Computed values

We ran r²SCAN+rVV10 on AgBiPbTe₃ (Imm2) and found that its cell volume per atom is 31 Å³ per atom. We ran DFT (r2SCAN) on BLiO₂ (P-4m2) and found that its cell volume per atom is 7 Å³ per atom. Experimentally, BLiO2 (P21/c) has a volume of 9.26 Å³/atom (diffraction). We ran DFT (r2SCAN) on Ca7Ni8Zn6Ge8 (Fm-3m) and found that its cell volume per atom is 18 Å³ per atom. We ran DFT (PBE) on AlC₅W₄ (P6₃/mmc) and found that its cell volume per atom is 10 Å³ per atom.